Simulation summary

Mg₄SnSe₂Te₃ [R3m, rhombohedral] was studied in PET-OMAD-S (machine-learned potential), where its C44 equals 35.29 GPa, its Poisson's ratio (Hill) equals 0.260, its polycrystalline longitudinal sound velocity equals 4.225 km/s, its isotropic aggregate V_S equals 2.407 km/s and its θ_D from elastic constants equals 274.3 K.
Within SevenNet-0+D3(BJ) (machine-learned potential), Mg₂GeS₄ [Fd-3m, cubic] (remark: without LO-TO splitting) is found to have a highest optical phonon frequency at Γ of 380 cm⁻¹.
RuCoPbO₆ [P312, trigonal] was studied in r2SCAN, where its ΔE_f equals -1.1 eV/atom.
Ba₂AuCuAl₆ [R-3m, rhombohedral] was studied in PBEsol, where its bulk modulus B equals 61 GPa.
NbW₃ [P4/mmm, tetragonal] was studied in WC (remark: doubtful: it includes the strain energy of another functional's geometry), where its E − E(Fm-3m) equals 9.49 meV atom⁻¹.
Within PET-OMat-S (machine-learned potential), TiCoGe [P-62m] (+1.2% biaxial strain in the (0001) plane) is found to have a volume per atom of 14 Å³/atom.
InS [C2/m, monoclinic] was studied in MACE-MPA-0+D3(BJ) (machine-learned potential), where its volume per atom equals 27 Å³/atom. Experimentally, InS (Pnnm) has a volume of 23.29 Å³/atom (diffraction).
zinc-blende MgSe [F-43m] (-1.5% biaxial strain in the (001) plane) was studied in PBEsol, where its static dielectric constant ε_0 equals 7.
Within PBEsol, TiRu₂ [Cmcm, orthorhombic] is found to have a ΔE_f of -0.2 eV/atom.
VSnS₂Se₂ [P-3m1, trigonal] (-1% biaxial strain in the (0001) plane) was studied in rVV10, where its out-of-plane strain normal to (0001) equals 0.892 %.
Within r2SCAN, RbBa₂TaO₅ [Immm, orthorhombic] (-0.8% biaxial strain in the (010) plane) is found to have a lowest q = 0 optical phonon frequency ν_opt (minus sign if imaginary) of 59.10 cm⁻¹, an average electronic part of the relative permittivity of 3.870 and a static refractive index n(0) averaged over directions of 1.967.
ordered InP₀.₇₅As₀.₂₅ [P3m1, trigonal] was studied in r2SCAN, where its lowest q = 0 optical phonon frequency ν_opt (minus sign if imaginary) equals 40.48 cm⁻¹, its lattice thermal conductivity at 300 K, averaged over x, y and z equals 36.39 W/(m K), its κ_lat ⊥ c at 300 K equals 38.65 W/(m K), its κ_L along the c axis at 300 K equals 31.87 W/(m K) and its directionally averaged lattice thermal conductivity at 300 K without isotope scattering equals 36.52 W/(m K).